Q: What does HSE06 give for rhombohedral CdAl4P4Te [R3m, No. 160]?
A: The volume is 23 Å³ per atom.

Task: estimate the WC result for Lu3InS6 [R3].
Answer: hole mass (harmonic mean over directions) 0.565 m_e

Q: What does r²SCAN+D3(BJ) give for rhombohedral Sb2S2Se [R-3m, No. 166]?
A: The energy of formation is -0.3 eV per atom.

Q: What does WC give for tetragonal Ti2PdNi3Al2 [P-4m2, No. 115]?
A: The volume is 13 Å³ per atom.

Task: estimate the GAM result for orthorhombic Sr4SbAs [Cmcm, No. 63].
Answer: volume 38 Å³ per atom

Task: estimate the PBEsol result for IrAgCu2 [P2/m].
Answer: density of states within about 0.2 eV of the Fermi level 0.702 states/eV per atom, mean Fermi velocity 3.899 10⁵ m/s, shear modulus (Hill average) 65.64 GPa, Young's modulus (Hill average) 177.3 GPa, Drude plasma energy (mean over directions) 5.882 eV and resistivity times mean free path, ρλ (mean over directions) 8.402 10⁻¹⁶ Ω m²

Q: What does SCAN give for WGe2 [I4/mmm] (-1% uniaxial strain along [110])?
A: The density of states within about 0.2 eV of the Fermi level is 0.189 states/eV per atom and the mean Fermi velocity is 4.798 10⁵ m/s.

Task: estimate the PBEsol result for Li2ZnSnSeTe3 [Cm].
Answer: calculated band gap 0.4 eV

Task: estimate the r2SCAN result for fluorite-type HgF2.
Answer: volume 14 Å³ per atom
In experiments on it, the volume is 14.17 Å³/atom (diffraction).

Task: estimate the PBEsol+SOC result for monoclinic FeAlO4 [P21/c, No. 14] (with the lattice vectors of RuAlO4).
Answer: density of states within about 0.4 eV of the Fermi level 0.356 states/eV per atom, largest spin moment on one atom 2.118 μB and largest orbital moment on one atom, in size 0.004 μB

Task: estimate the r2SCAN result for wolframite-type NiMoO4 (remark: not the ground state; without LO-TO splitting).
Answer: top optical phonon 840 cm⁻¹
In the lab, NiMoO4 (P2/c) shows a highest zone-centre phonon of 852 cm⁻¹ (polycrystal, 295 K, Raman spectroscopy).

Task: estimate the vdW-DF-cx result for orthorhombic Ti4C3 [Cmmm, No. 65].
Answer: density of states within about 0.2 eV of the Fermi level 0.446 states/eV per atom

Q: What does LAK give for tetragonal WPt2Cu [P4/mmm, No. 123]?
A: The density of states within about 0.2 eV of the Fermi level is 0.430 states/eV per atom and the mean Fermi velocity is 5.825 10⁵ m/s.

Task: estimate the PET-OMAD-S (machine-learned potential) result for tetragonal HfPt2Cu [I4/mmm, No. 139].
Answer: elastic constant C44 103.3 GPa, Poisson's ratio (Hill average) 0.328, longitudinal speed of sound in a polycrystal 4.285 km/s, transverse speed of sound in a polycrystal 2.168 km/s and elastic Debye temperature 292.2 K

Q: What does LDA give for VRh [Pmma]?
A: The density of states within about 0.2 eV of the Fermi level is 1.344 states/eV per atom and the mean Fermi velocity is 2.892 10⁵ m/s.

Q: What does vdW-DF3-opt2 give for Ti4NbC4 [I4/m]?
A: The density of states within about 0.2 eV of the Fermi level is 0.427 states/eV per atom.